DFT results

DFT-r2SCAN predicts that Sc₃Pt₄In (R3̄m, rhombohedral) has a ρ_calc of 12.09 g/cm^3, an E_coh of 5.83 eV/atom and a density of states at the Fermi energy of 0.49 per eV per atom.
r²SCAN+rVV10 fit to orders, Monte Carlo predicts that BaMn₂As₂ (I4/mmm, tetragonal) (transition: Néel) has an antiferromagnetic ordering temperature T_N by total-energy mapping of 592 K. Experiment gives it a Néel temperature of 625 K (by neutron diffraction, on a powder).
r²SCAN+rVV10 predicts that Ti₃N₃IBr₂ (Pmmn, orthorhombic) has an enthalpy of formation of -1.56 eV/atom.
HSEsol gives CdSe (P4/nmm, tetragonal) an enthalpy of formation of -0.56 eV/atom. Measurements on CdSe (P63mc) find a formation enthalpy of -144.4 kJ/mol, or -0.7483 eV/atom (298 K, third-law analysis of optical vapour pressures and published emf data).
DFT-HSE06 predicts that K₂Cu₂GeS₄ (P1, triclinic) has an enthalpy of formation of -0.77 eV/atom.
r²SCAN+U predicts that LiCuCoF₆ (Pc, monoclinic) has a maximum on-site magnetic moment of 3.05 μ_B, a spontaneous magnetization of 0.00 T and a FM stabilisation energy against the most favourable competing order of -19.9 meV per magnetic atom.
DFT-r2SCAN predicts that Ni₃TeO₆ (R3̄, rhombohedral) has a mean atomic volume of 10.3 Å³ per atom. In experiments on Ni3TeO6 (R3), the volume is 10.34 Å³/atom (diffraction).
r²SCAN+rVV10 predicts that tetragonal BiOBr (P4/nmm, tetragonal) has a ρ_calc of 8.05 g/cm^3 and an energy above the convex hull of competing phases of -89 meV atom⁻¹. When it is measured, the density is 8.082 g/cm³ (tetragonal, E0_1 type).
DFT-HSE06 predicts that CdClF (P4/nmm) has a calculated direct band gap of 4.07 eV.
r²SCAN+rVV10 gives Cr₂AlC MAX phase (P6₃/mmc, hexagonal) a maximum on-site magnetic moment of 1.29 μ_B, a spontaneous magnetization of 0.00 T, a modulus of the electron spin polarization P(EF) of 0.0 % and a FM stabilisation energy against the most favourable competing order of -69 meV per magnetic atom.
PBEsol+DMFT at 600 K gives LaMn₂TaO₆ (P4₂/n, tetragonal) (double counting: following, kelvin: 600) a relative DMFT spectral weight of the magnetic ions at the poorer gap edge (taken as 0 for no gap or a gap set by a wide band) of 1 %.
DFT-r2SCAN predicts that MgPtGa2 (Cmcm) has a net magnetization of 0.00 Bohr magnetons per atom.
DFT-r2SCAN gives CuHfNS (P4/nmm, tetragonal) a net magnetization of 0.00 Bohr magnetons per atom.
r²SCAN+rVV10 gives Cu2SeS4 (P21) an enthalpy of formation of -0.07 eV/atom.
DFT-r2SCAN predicts that Li₃Cu₃V₂O₈ (Pm, monoclinic) has an enthalpy of formation of -1.95 eV/atom.
DFT-HSE06 predicts that MgAl₂O₃(OH)₂ (C2/m, monoclinic) has a calculated direct band gap of 7.09 eV.